First-principles data

Q: What does rev-vdW-DF2 give for trigonal GeSc4Te7 (P-3m1, trigonal)?
A: The mean atomic volume is 29 Å³ per atom.

Task: estimate the DFT-PBE result for beta-HGaO2 (Pmn21) (at 10 GPa).
Answer: mean atomic volume 8 Å³ per atom
Measurements on HGaO2 (Pnma) at ambient pressure find a volume of 8.19 Å³/atom (diffraction).

Task: estimate the DFT-PBE result for LiZnP (F-43m) (-1% biaxial strain in the (001) plane).
Answer: mean atomic volume 16 Å³ per atom
Experimentally, unstrained LiZnP (F-43m) has a volume of 16.08 Å³/atom (diffraction).

Q: What does CHGNet 0.3.0 (machine-learned potential) give for Pd (Fm-3m)?
A: The mean atomic volume is 15 Å³ per atom.
Measurements on Pd (Fm-3m) find a volume of 14.71 Å³/atom (diffraction).

Task: estimate the non-SCC DFTB (tight binding) result for orthorhombic tridymite (SiO2) (C222_1, orthorhombic) ([100] axis strained uniaxially by +1.2%).
Answer: mean atomic volume 14 Å³ per atom
When unstrained SiO2 (C2221) is measured, the volume is 15.08 Å³/atom (diffraction).

Task: estimate the MACE-MPA-0 (machine-learned potential) result for tetragonal Hf2VRh (P4/mmm, tetragonal).
Answer: mean atomic volume 18 Å³ per atom

Task: estimate the GFN1-xTB (tight binding) result for BC8 Sn.
Answer: mean atomic volume 30 Å³ per atom
In experiments on Sn (I41/amd), the volume is 27.05 Å³/atom (diffraction).

Q: What does vdW-DF-cx give for Li2ZnO2 (P21/c)?
A: The mean atomic volume is 10 Å³ per atom.

Q: What does DFT-PBE give for tetragonal SrCaAl2O6 (P4/mmm, tetragonal) (at 6 GPa)?
A: The mean atomic volume is 11 Å³ per atom.

Task: estimate the DFT (LDA) result for zinc blende GeC.
Answer: mean atomic volume 12 Å³ per atom

Task: estimate the DFT-PBEsol result for tetragonal GaBP2 (P-4m2, tetragonal) (at 10 GPa).
Answer: mean atomic volume 14 Å³ per atom

Q: What does GFN1-xTB (tight binding) give for 4H-SiC (at 6 GPa)?
A: The mean atomic volume is 11 Å³ per atom.
Measurements on SiC (R3m) at ambient pressure find a volume of 10.33 Å³/atom (diffraction).

Task: estimate the PET-OMAD-S (machine-learned potential) result for γ-TiCu (P4/nmm) (at 6 GPa).
Answer: mean atomic volume 13 Å³ per atom
Experimentally, TiCu (P4/nmm) at ambient pressure has a volume of 14.22 Å³/atom (diffraction).

Q: What does PET-OMat-S (machine-learned potential) give for trigonal Ag6TeSe5 (P3m1, trigonal) ([0001] axis strained uniaxially by -0.75%)?
A: The mean atomic volume is 27 Å³ per atom.

Task: estimate the SevenNet-l3i5 (machine-learned potential) result for tetragonal NaMgSb (P4/nmm, tetragonal) ((001)-plane biaxial strain: -1.2%).
Answer: mean atomic volume 27 Å³ per atom
In experiments on unstrained NaMgSb (P4/nmm), the volume is 27.57 Å³/atom (diffraction).

Q: What does DFT-PBEsol give for TiO2-II (Pbcn) (+0.5% uniaxial strain along [001])?
A: The mean atomic volume is 10 Å³ per atom.
In the lab, unstrained TiO2 (P42/mnm) shows a volume of 10.41 Å³/atom (diffraction).

Task: estimate the DFT-PBEsol result for monoclinic LaYSc2O6 (Cm, monoclinic).
Answer: mean atomic volume 13 Å³ per atom

Q: What does optB88-vdW give for rhombohedral BiAsSeTe2 (R3m, rhombohedral)?
A: The mean atomic volume is 31 Å³ per atom.

Q: What does DFT-PBEsol give for hexagonal ZrFe6Ge6 (P6/mmm, hexagonal) ((11-20)-plane biaxial strain: +2.4%)?
A: The mean atomic volume is 13 Å³ per atom.
Experimentally, unstrained ZrFe6Ge6 (P6/mmm) has a volume of 13.59 Å³/atom (diffraction).

Q: What does DFT-PBEsol give for monoclinic Sc2GaAl3N6 (Cm, monoclinic) ([100] axis strained uniaxially by +1%)?
A: The mean atomic volume is 10 Å³ per atom.

Task: estimate the DFT-PBEsol result for monoclinic Hf5ZrN6 (P2/m, monoclinic) ((001)-plane biaxial strain: +1%).
Answer: mean atomic volume 12 Å³ per atom

Q: What does MACE-MPA-0+D3(BJ) (machine-learned potential) give for rhombohedral ScIn2GaO6 (R3, rhombohedral)?
A: The mean atomic volume is 12 Å³ per atom.

Task: estimate the DFT-PBE result for Cd2MgZnTe4 (Fmm2).
Answer: mean atomic volume 34 Å³ per atom

Task: estimate the PET-OMAD-S (machine-learned potential) result for orthorhombic SnGe (Pmna, orthorhombic) ((001)-plane biaxial strain: -0.5%).
Answer: mean atomic volume 28 Å³ per atom